We ran r²SCAN on BaIrRhP2 in I-4m2, No. 119 and found that its volume is 20 Å³/atom. When Li2CrInO4 in C2/m is calculated with r²SCAN, the volume is 10 Å³/atom. We ran r²SCAN on BaSrH3Cl in C2/m and found that its volume is 19 Å³/atom. When HfTa2Mo in P4/mmm is calculated with PET-MAD-S 1.6 (machine-learned potential), the volume is 18 Å³/atom. When Mg3ZnAg2 in P4/mmm, No. 123 is calculated with PET-MAD-S 1.6 (machine-learned potential), the volume is 18 Å³/atom. We ran DFT-LDA on La2YAlO6 in R-3, No. 148 and found that its volume is 13 Å³/atom. Measurements on FeB4 (Pnnm) find a volume of 7.28 Å³/atom (diffraction). When oP10-FeB4 is calculated with SOGGA, the volume is 7 Å³/atom. We ran PET-OMat-S (machine-learned potential) on RuRh2Pt in I-4m2, No. 119 (under uniaxial strain of +1.5% in the [001] direction) and found that its volume is 14 Å³/atom. We ran r²SCAN on Zr6RhSn in Pm-3, No. 200 and found that its volume is 21 Å³/atom. When Ga2AlP3 in Cmc21 is calculated with GFN1-xTB (tight binding), the volume is 22 Å³/atom. We ran r²SCAN on Ba4ZnCdAs4 in Cm, No. 8 (remark: doubtful: this method may have relaxed the cell to another structure than the given one) and found that its volume is 33 Å³/atom. When W2IrPt in P4/mmm is calculated with OFR2, the volume is 15 Å³/atom. When Li3Rh6Si2Ge in Immm, No. 71 is calculated with r²SCAN+rVV10, the volume is 12 Å³/atom. When Na4HgP2 (R-3m) is measured, the volume is 26.32 Å³/atom (diffraction). When Na4HgP2 in R-3m, No. 166 is calculated with GGA-PBEsol, the volume is 26 Å³/atom. We ran N12 on Sc3Se2Te2 in C2/m, No. 12 and found that its volume is 24 Å³/atom. We ran EAM (force field) on Ag5Al in P4/mmm and found that its volume is 17 Å³/atom. We ran GGA-PBEsol on NaLi2Zr3Rh3Sn3 in Imm2, No. 44 (at 12 GPa) and found that its volume is 16 Å³/atom. We ran DFT-LDA on CaAuAg in Imm2, No. 44 and found that its volume is 21 Å³/atom. When MgHg3Te4 in P-43m, No. 215 is calculated with HSE, the volume is 35 Å³/atom. We ran r²SCAN on CSi3 in C2/m and found that its volume is 15 Å³/atom. When Mo2WH3 in Cmcm is calculated with GGA-PBEsol, the volume is 9 Å³/atom. When Pb2CdSnSe4 in R-3m, No. 166 is calculated with DFT-LDA, the volume is 25 Å³/atom. When InP (F-43m) is measured, the volume is 25.27 Å³/atom (diffraction). When InP in P-6m2 is calculated with GFN1-xTB (tight binding), the volume is 21 Å³/atom. We ran BEEF-vdW on Ta6NiPt in Pm-3, No. 200 and found that its volume is 17 Å³/atom.